| Crystal | Symmetry | Case | observed | Method | Remark | Result |
|---|---|---|---|---|---|---|
| Mg2HfGeO6 | R3 | - | - | SevenNet-l3i5 (machine-learned potential) | - | atomic volume 11 Å³ per atom |
| CoNiO4 | - | atomically thin sheet, uniaxial ε = +1% along the shortest lattice translation | - | HSE06 | - | net magnetic moment μ 0.2 μ_B/atom |
| Zr5HfCN5 | P3m1 | +3% [1-100] uniaxial strain | - | PBE | - | calculated E_g 0.0 eV |
| Hf2S3Se | P3m1 | P = 4 GPa | - | optB88-vdW | doubtful: the gap is so narrow that the bands may be inverted | conduction-band effective mass 0.46 m_0 |
| Sr2HfZrO6 | P4/mcc | - | - | vdW-DF-cx | doubtful: it includes the strain energy of another functional's geometry | total energy with respect to the I4/m-ordered phase 0.314 meV/atom |
| Si3CO8 | P1 | - | - | PBEsol | - | conduction-band effective mass 0.59 m_0 |
| Mg3Zn2O5 | R-3m | -1% [1-100] uniaxial strain | - | PBEsol | - | atomic volume 9 Å³ per atom |
| MgB2H8 | P42nm | +1% biaxial strain in the (100) plane, other dimensions held | - | PBEsol | - | hole effective mass m_h* harmonically averaged over directions 1.952 m_0; ΔE vs. the undeformed cell 0.311 meV/atom; mean biaxial stress (tension positive) 0.611 GPa |
| Ir2Cl3Br3 | Pm | - | - | PET-OMat-S (machine-learned potential) | doubtful: it includes the strain energy of another functional's geometry | enthalpy of formation -0.5 eV per atom |
| CaCd2P2 | P-3m1 | same cell size and shape as CaCd2As2 | - | r²SCAN | - | minimum optical phonon frequency ω_min at the Γ point (imaginary modes negative) 70.53 cm-1 |
| Na2Mn2PAs | P4mm | spins alternating (001) planes | - | r²SCAN | - | density of states within about 0.4 eV of the Fermi energy 0.539 states/eV per atom; largest on-site spin moment 2.284 μB |
| KSn3P3 | Pnma | -3.6% uniaxial strain along [010] | - | PBE | - | calculated E_g 1.3 eV |
| Fe2CoNiB4 | Pm | - | - | MACE-MPA-0 (machine-learned potential) | - | atomic volume 8 Å³ per atom |
| SnPI | Cm | - | - | PBEsol | - | bulk modulus B_0 24 GPa |
| YInF6 | P4/mmm | - | - | r²SCAN+SOC | - | calculated min. direct gap 5.831 eV |
| Al3GaO6 | Cm | -3% biaxial strain parallel to (010) | - | PBE+D3(BJ) | - | conduction-band effective mass 0.38 m_0 |
| HgZnPI | Pmm2 | - | - | PBEsol | - | lattice constant a 4.111 Å; b-axis length 4.428 Å; unit-cell parameter c 6.167 Å; density 6.270 g/cm3; mean distance to the closest neighbouring atom 2.464 Å; smallest first-neighbour distance of zinc 2.320 Å |
| GST124 (GeSb2Te4) | - | atomically thin sheet, uniaxial ε = +1% along the shortest lattice translation | - | PBE | doubtful | E_vac − E_VBM 4.6 eV |
| FeNi2 | Cmcm | - | - | PBEsol | - | calculated E_g 0.0 eV |
| GeBiGaSe4 | I-4m2 | P = 1 GPa | - | PBE | - | lattice constant a 5.684 Å; unit-cell parameter c 10.81 Å; density 6.344 g/cm3; mean distance to the closest neighbouring atom 2.726 Å; smallest first-neighbour distance of gallium 2.569 Å; longest Ga–X distance (X = first-shell neighbor) 2.847 Å |
| Mn2NiAuSb2 | R3m | P = 8 GPa | - | LAK | - | density of states within about 0.2 eV of the Fermi energy 0.154 states/eV per atom; spin polarization near the Fermi level 98.21 %; largest on-site spin moment 4.142 μB |
| tribarium tungstate (Ba3WO6) | Fm-3m | - | - | PBE | - | calculated min. direct gap 2.727 eV |
| Ba3ScNiO6 | R-3c | - | - | r²SCAN | - | largest on-site spin moment 1.040 μB |
| Hf2TiSnO8 | P-42m | - | - | PBE | - | atomic volume 11 Å³ per atom |
| HfAg5Sn2 | Pmm2 | - | - | r²SCAN | - | lattice constant a 4.707 Å; b-axis length 5.890 Å; unit-cell parameter c 5.613 Å; density 10.19 g/cm3; mean distance to the closest neighbouring atom 2.914 Å; smallest first-neighbour distance of hafnium 2.953 Å |
| ferroelectric lithium tantalate | - | -1% [11-20] uniaxial strain | unstrained LiTaO3 (R3c): volume = 10.57 Å³/atom (293 K, diffraction) | CHGNet 0.3.0 (machine-learned potential) | - | atomic volume 11 Å³ per atom |
| CsCl-type TiFe | - | - | formation enthalpy = -45 kJ/mol, or -0.233 eV per atom (at 298 K, by solution calorimetry) | SevenNet-0 (machine-learned potential) | - | enthalpy of formation -0.5 eV per atom |
| ZrTa3Nb4N8 | P3m1 | - | - | r²SCAN | - | lattice constant a 2.984 Å; unit-cell parameter c 22.40 Å; density 10.74 g/cm3; mean distance to the closest neighbouring atom 2.207 Å; smallest first-neighbour distance of niobium 2.177 Å; longest Nb–X distance (X = first-shell neighbor) 2.232 Å |
| Fe6Co6PtNi | P4mm | - | - | LDA | - | density of states within about 0.4 eV of the Fermi energy 0.995 states/eV per atom; spin polarization near the Fermi level -59.42 %; largest on-site spin moment 2.712 μB |
| Li3Ag | Fm-3m | +2.4% biaxial strain in (001), no Poisson relaxation | - | PBEsol | - | minimum optical phonon frequency ω_min at the Γ point (imaginary modes negative) 156.5 cm-1 |
| Mg2VCr2O8 | Cmce | - | - | r²SCAN | - | net magnetic moment μ 0.4 μ_B/atom |
| HfSnS2Se2 | - | atomically thin sheet, uniaxial ΔL/L_0 = -2% along the in-plane direction orthogonal to a shortest lattice vector | - | r²SCAN | doubtful | E_vac − E_VBM 6.3 eV |